| crystal | symmetry | case | experiment | functional | result |
|---|---|---|---|---|---|
| orthorhombic Cs2Y2MgZnSe6 | Amm2 | - | - | DFT (r2SCAN) | calculated smallest direct gap 2.846 eV |
| monoclinic NbOCl2Br | C2/m | 4 GPa | - | OFR2 | calculated smallest direct gap 2.188 eV |
| matlockite-type BaFCl | - | sheared by +3.6% between the [001] and [110] axes | - | DFT (LDA) | calculated smallest direct gap 5.104 eV |
| orthorhombic PH2F3 | Cmcm | 0.5 GPa | - | RS-DDH | calculated smallest direct gap 11.65 eV |
| trigonal BaCu2Se2 | P-3m1 | - | BaCu2Se2 (Pnma): band gap 1.8 eV (powder, 295 K, diffuse reflectance) | evGW0@PBEsol | calculated smallest direct gap 1.165 eV |
| AlBN2 | Pmc21 | - | - | hybrid DFT (HSE06) | calculated smallest direct gap 6.079 eV |
| rhombohedral In4Al4PAs7 | R3m | - | - | hybrid DFT (HSE06) | calculated smallest direct gap 1.313 eV; harmonic average of the effective mass of holes over crystal directions 0.244 m_e |
| trigonal CdHgZn2Se4 | P3m1 | - | - | B3LYP | calculated smallest direct gap 1.280 eV |